Computed values

The (100) surface of Ni3Al2 (Fdd2) (8.4 Å film) was studied in HSE06, where its electron work function equals 4.75 eV.

The neutral point defect Ag(Sn) (site 1 of 3) in Sr2Ir3AgSn4 (P-4m2) (30-atom cell, from the pure elements) was studied in PBEsol, where its E_form equals 1.54 eV.

The point defect Re(Si) in C54 TiSi2 (1 in 24) was studied in PBEsol, where its energy of substitution equals 1.84 eV.

Within PBEsol, Sn substituting for Bi in YAuBi2 (P4/mmm) (1 in 16) is found to have an energy of substitution of -0.19 eV.

The point defect P(S) (site 2 of 4) in NbWV2S8 (Imm2) (1 in 16) was studied in PBEsol+DMFT, where its long-time d-shell moment in the paramagnet (maximum over sites) equals 0.352 μ_B and its maximum equal-time d-shell moment equals 1.847 μ_B.

Hf6Co4Cu5Au (Amm2) was studied in PBEsol, where its formation enthalpy equals -0.29 eV per atom.

The point defect Pb(Ca) (4-fold site) in Ca5Sn3H (Fmmm) (1 in 20) was studied in HSE06 (remark: doubtful: it includes the strain energy of another functional's geometry), where its energy of substitution equals 0.83 eV.

Within r²SCAN+SOC, the neutral point defect B(i) in Au2Cu4Sn3Bi3 (P3m1) (36-atom cell) is found to have a mean density of states in a window of roughly ±0.4 eV centred on EF of 0.364 states/eV per atom.

The point defect Zn(Tl) in PdAgTl2Cl6 (Fm-3m) (1 in 8) was studied in r²SCAN+rVV10, where its energy of substitution equals 3.14 eV.

Within LDA, a neutral Zr-on-In antisite in ZrTiPdIn (P4mm) (32-atom cell) is found to have a mean density of states in a window of roughly ±0.4 eV centred on EF of 1.095 states/eV per atom.

Within optB88-vdW, the (010) surface of NbV2C (Cmcm) (4.4 Å film) is found to have an electron work function of 3.99 eV.

Within OFR2, SrCa3Zn2 (P4mm) is found to have a mean density of states in a window of roughly ±0.4 eV centred on EF of 0.824 states/eV per atom.

Within PET-OMAD-S (machine-learned potential), the (010) surface of laurionite-type BaHOCl (7.1 Å film) is found to have a specific surface energy of 0.28 J m⁻².

The (11-20) surface of SnSi8C (R3m) (7.5 Å film) was studied in PBEsol, where its specific surface energy equals 0.86 J m⁻².

Within PET-OMat-S (machine-learned potential), KNaPdS2 (Cmc21) (remark: without LO-TO splitting) is found to have a maximum zone-center phonon frequency (no LO-TO splitting) of 316 cm^-1.

Within PBEsol, NaRuO2 (Pnnm) is found to have a cell volume per atom of 9.8 Å^3/atom. Measurements on NaRuO2 (R-3m) find a volume of 10.84 Å³/atom (diffraction).

Within vdW-DF-cx, a (001)-oriented slab of NiCu (about 8 Å thick ({10-11} on the underlying hexagonal axes), with Pt for the outermost Cu) is found to have a magnetic moment per atom of 0.22 μB per atom.

Within r2SCAN, the point defect O(S) (2-fold site) in Tl4ZrS4 (C2/m) (1 in 12) is found to have a calculated largest spacing between adjacent energy levels near the Fermi level of 1.515 eV and a calculated gap between the highest occupied and lowest unoccupied levels of 1.515 eV.

A (100) film of PdZrSb2 (about 8 Å thick (on the ordered crystal's own axes), with Sn for the outermost Sb) was studied in mBEEF, where its calculated band-gap energy equals 0.00 eV.

Within WC, HfMoZr4N6 (Pm) (remark: doubtful: the average over energy may be far from the value at the Fermi level itself, and can even change the other way) is found to have a mean density of states in a window of roughly ±0.4 eV centred on EF of 0.332 states/eV per atom.

The neutral point defect Cr(Pd) (site 2 of 5) in CrPd14Ga (P4/mmm) (32-atom cell) was studied in r2SCAN, where its average outward displacement of the defect's nearest neighbors equals -0.022 Å and its maximum host-atom displacement Δr_max equals 0.035 Å.

Pd substituting for Ir (14-fold site) in Zr3Ir4 (R-3) (1 in 16) was studied in r²SCAN+rVV10, where its mean density of states in a window of roughly ±0.4 eV centred on EF equals 0.550 states/eV per atom.

Within PBEsol+DMFT, the point defect Br(S) (next to 1 Cr, 2 Ga and 1 Mg) in MgCrGaS4 (Imma) (1 in 16) is found to have a long-time d-shell moment in the paramagnet (maximum over sites) of 3.924 μ_B and a maximum equal-time d-shell moment of 4.033 μ_B.

Within rVV10, the point defect Ta(Hf) (site 1 of 3) in Hf3VS8 (P2/m) (1 in 6) is found to have an energy of substitution of 1.64 eV.